First-principles data

r2SCAN predicts that MgMoRh6 (P4/mmm, No. 123) has a volume of 14.1 Å³/atom.
r²SCAN+rVV10 gives TlSO2Cl (P21, No. 4) a volume of 23.0 Å³/atom.
r²SCAN+rVV10 gives Ag2SbTe2 (P-1, No. 2) a volume of 28.1 Å³/atom.
r²SCAN+U predicts that monoclinic tungsten violet oxide has a volume of 13.2 Å³/atom. Experimentally, it has a volume of 13.16 Å³/atom (diffraction).
r²SCAN+rVV10 gives Li3AgU2Te6 (C2/m, No. 12) a volume of 28.0 Å³/atom.
r2SCAN gives Pd5Cu2Ga (Pbam) a volume of 13.9 Å³/atom.
r2SCAN gives AuTc(PO4)2 (P-1, No. 2) a volume of 13.0 Å³/atom.
r2SCAN gives Pd3BiP (Pnma) a volume of 17.5 Å³/atom.
r2SCAN predicts that Ni (Fm-3m) has a volume of 10.5 Å³/atom. When Ni (Fm-3m) is measured, the volume is 10.94 Å³/atom (293 K, diffraction).
r²SCAN+rVV10 predicts that CsRbPb2Sb2 (P3m1, No. 156) has a volume of 41.1 Å³/atom.
r2SCAN gives D024 HfPt3 (P63/mmc) a volume of 16.1 Å³/atom. As measured, it has a volume of 15.83 Å³/atom (diffraction).
r2SCAN gives Ag3HfF9 (Cc, No. 9) a volume of 13.8 Å³/atom.